When Na4MgAu [I422] ((110) plane strained biaxially by +3%, remaining dimensions unchanged) is calculated with DFT-PBE, the density of states within about 0.2 eV of the Fermi energy is 0.406 states/eV per atom, the strain energy is 6.964 meV/atom and the ⟨σ_∥⟩ (tension positive) is 1.188 GPa.
When W2Mo5N7 [P-6m2] (+3% biaxial strain in the (0001) plane) is calculated with DFT-r2SCAN, the lattice strain perpendicular to the (0001) planes is -1.795 %.
When rhombohedral BN is calculated with DFT (LDA), the bulk modulus is 152 GPa. Experimentally, it has a bulk modulus of 33.4 GPa (rhombohedral, energy-dispersive XRD).
When Ta5Nb3C8 [R-3m] is calculated with DFT-PBEsol, the formation energy is -0.67 eV atom⁻¹.
We ran Tersoff (force field) on Ge4Si3 [R3m] (-3.6% biaxial strain in the (0001) plane) and found that its cell volume per atom is 20.3 Å³ per atom.
We ran DFT (LDA) on Hf3Nb3C4 [P3m1] (fixed Ti3Nb3C4 cell) and found that its computed energy band gap is 0.00 eV.
We ran DFT-r2SCAN on Pt [Fm-3m] and found that its cell volume per atom is 15.4 Å³ per atom. Measurements on it find a volume of 15.08 Å³/atom (diffraction).
We ran DFT (LDA) on ZrNbSiGe [Pmm2] (6 GPa) and found that its density of states within about 0.2 eV of the Fermi energy is 0.465 states/eV per atom.
When Cd6SeTe5 [P3m1] is calculated with DFT-PBE, the direction-averaged hole mass m_h (harmonic mean) is 0.166 m_e.
We ran revPBE+D3(BJ) on Ca4NSbBr2 [I-4m2] (at 4 GPa) and found that its cell volume per atom is 23.7 Å³ per atom.
We ran PET-MAD-S 1.6 (machine-learned potential) on HfTi [Cm] and found that its cell volume per atom is 20.1 Å³ per atom.
When Sr2ZnWO6 [Fm-3m] (4 GPa) is calculated with DFT-PBE, the min. optical phonon freq. at Γ (imag. as negative) is -147.1 cm⁻¹.